PET-OMAD-S (machine-learned potential) gives Si₅Sr₃ [P6̄2m] a cell volume per atom of 24.4 Å3/atom.
HSE06 predicts that MgO [P42/mnm] (-0.5% uniaxial strain along [110]) has a calculated lowest direct band-gap energy E_dir of 5.039 eV. As measured, unstrained MgO (Fm-3m) has a band gap of 7.83 eV.
r2SCAN+D3(BJ)-ATM gives Li₂O [Fm3̄m] (+0.8% (110) biaxial strain) a cell volume per atom of 7.9 Å3/atom. Measurements on unstrained Li2O (Fm-3m) find a volume of 8.26 Å³/atom (diffraction).
r2SCAN+rVV10 predicts that CoNi₃Sc₆Zn₂ [I4mm] (+0.8% (001) biaxial strain) has a DOS within ~0.4 eV of E_F of 0.632 states/eV per atom, an E_strained − E_unstrained of 1.234 meV/atom and a mean biaxial stress (tension positive) of 1.558 GPa.
r2SCAN+D3(BJ) predicts that NbSnSSe3 [P3m1] has a cell volume per atom of 23.0 Å3/atom.
PBEsol gives Ge₄Sn [C2/m] a DOS within ~0.4 eV of E_F of 0.066 states/eV per atom.
HLE16 gives GeRhV [F4̄3m] (with the lattice vectors of VCoGe) (remark: doubtful: the gap is so narrow that the bands may be crossed or inverted) a calculated lowest direct band-gap energy E_dir of 0.440 eV.
MS1 predicts that BaGeN₂ [P4/nmm] has a DOS within ~0.2 eV of E_F of 0.264 states/eV per atom.
r2SCAN gives Mg₅O₆Zn [R32] (+0.5% (0001) biaxial strain) a cell volume per atom of 11.1 Å3/atom.
PBEsol predicts that Ag₂AuNb [I4/mmm] has a bulk elastic modulus of 168 GPa.
PBEsol gives Cd3HgZn2TeSe5 [Cm] a cell volume per atom of 27.2 Å3/atom.
r2SCAN gives CuPbRh₂ [Fm3̄m] a cell volume per atom of 15.3 Å3/atom.
AM05 gives CoGe₂ [Cmce] (applied [001]–[100] shear of +3.6%) a DOS within ~0.4 eV of E_F of 0.461 states/eV per atom.
TM gives HfTaPt4 [Cmmm] (remark: doubtful: the cell and its end members may not have kept one structure) a ΔE_mix vs. I4/mmm HfPt₂ and I4/mmm TaPt₂ of -17.49 meV/atom.
PET-OMat-S (machine-learned potential) gives PtSrZn₂ [R3̄m] a formation energy from the elements of -0.55 eV/atom.
HSE06 predicts that Al₃AsSb₂ [P3m1] (remark: doubtful: it includes the strain energy of another functional's geometry) has a formation energy from the elements of -0.37 eV/atom.
r2SCAN gives AlRe₂ [I4/mmm] (remark: without LO-TO splitting) a highest phonon wavenumber at q = 0 (without LO–TO splitting) of 351 cm⁻¹.
PBEsol gives Ag₃Mg [I4/mmm] a bulk resistivity × MFP, basal plane of 9.038 10⁻¹⁶ Ω m² and a product of resistivity and electron mean free path along the c direction of 8.348 10⁻¹⁶ Ω m².
PBEsol predicts that CuMn₂MoO₆ [R3] has a cell volume per atom of 10.1 Å3/atom.
PBEsol predicts that Ag₂AuLa₂Zn [Cm] (remark: doubtful: the cell and its end members may not have kept one structure) has a ΔE_mix vs. Pmm2 La₂AuAg₃ and Pmm2 La₂AuZn₃ of -15.16 meV/atom.
PBE0 gives Br₂ClH₃I₃K₃ [P1] a calculated bandgap energy of 5.60 eV.
r2SCAN predicts that Ba₃Bi₂O₈ [R3̄m] has a cell volume per atom of 18.6 Å3/atom.
MACE-MPA-0 (machine-learned potential) gives blue gold (AuIn₂) (-0.5% (110) biaxial strain) a cell volume per atom of 24.9 Å3/atom. Experimentally, unstrained AuIn2 (Fm-3m) has a volume of 22.91 Å³/atom (diffraction).
HSE06+D3 predicts that 4H-S₂Sn [P6₃mc] (applied [0001]–[11̄00] shear of +3.6%) has a calculated bandgap energy of 2.35 eV. In experiments on unstrained S2Sn (4-layer polytype, P63mc), the band gap is 2.22 eV (optical absorption).